Simulation summary

crystal; symmetry; case; theory; remark; result; experiment
Th2SbPTe2; P-4m2; -; DFT-r2SCAN; -; ΔE_f -1.24 eV/atom; -
Pt2Al3; P-3m1; -; DFT-PBEsol; -; "lattice parameter a 4.203 angstrom; cell length c 5.187 angstrom; D_calc 9.860 g/cm³; average nearest-neighbor distance ⟨d_NN⟩ 2.514 angstrom"; "a = 4.207, c = 5.173 Å (Ni2Al3 type, powder XRD with LaB6 standard); Pt2Al3 (phase not stated): density 9.862 g/cm³ (phase stable below 1794 K, X-ray)"
Hf4ZrN5; R-3m; -; PET-OMAD-S (machine-learned potential); -; minimum optical phonon frequency ω_min at the Γ point (imaginary modes negative) 83.42 1/cm; -
RhNiCu; P3m1; -; SevenNet-0 (machine-learned potential); -; minimum optical phonon frequency ω_min at the Γ point (imaginary modes negative) 92.47 1/cm; -
GeSi2O6; C222; uniaxially strained by +1% along [001], zero transverse strain; PBE0; -; calculated smallest direct gap 7.387 eV; -
WMoO6; P4mm; -; DFT-PBEsol; doubtful: it includes the strain energy of another functional's geometry; ΔE_f -2.07 eV/atom; -
BaCaNb2O6; P4/mmm; -; DFT (LDA); -; near-Fermi-level density of states (DOS, window half-width ≈ 0.2 eV) 0.236 states/eV per atom; -
Hg6Si2O7; C2/m; +0.8% uniaxial strain along [100]; PBE+D3(BJ); -; electron band mass 0.66 mₑ; -
ZnWO4; P2/c; uniaxial strain ε = +1.5% along [100]; GW (G0W0@PBE); -; calculated smallest direct gap 4.374 eV; -
S; Pm-3m; -; revPBE+D3(BJ); -; volume per atom 16.0 Å3/atom; S (Fddd): volume 25.52 Å³/atom (diffraction)
Zn2Ni3O5; R-3m; NM calculation; DFT-PBE; -; "lattice parameter a 3.005 angstrom; cell length c 36.42 angstrom; D_calc 6.767 g/cm³; average nearest-neighbor distance ⟨d_NN⟩ 2.108 angstrom"; -
RhCu2; I4/mmm; -; PET-OMat-S (machine-learned potential); -; ΔE_f 0.07 eV/atom; -
Sn2GeCdO4; -; two-dimensional crystal; HSE06@PBE; -; calculated smallest direct gap 2.210 eV; -
Sr2HfTiO6; Amm2; -2% biaxial strain in the (001) plane; DFT-PBE; -; "lattice parameter a 7.841 angstrom; b 5.650 angstrom; cell length c 5.910 angstrom; D_calc 6.312 g/cm³; average nearest-neighbor distance ⟨d_NN⟩ 2.073 angstrom; shortest center-to-vertex distance in the Hf coordination polyhedron 2.017 angstrom"; -
Ni3Cd3Te4; Pm; -0.8% biaxial strain in the (010) plane; DFT-PBEsol; -; calculated E_gap 0.00 eV; -
calcite-type SrCO3; -; -; GLLB-SC; -; calculated E_gap 8.63 eV; -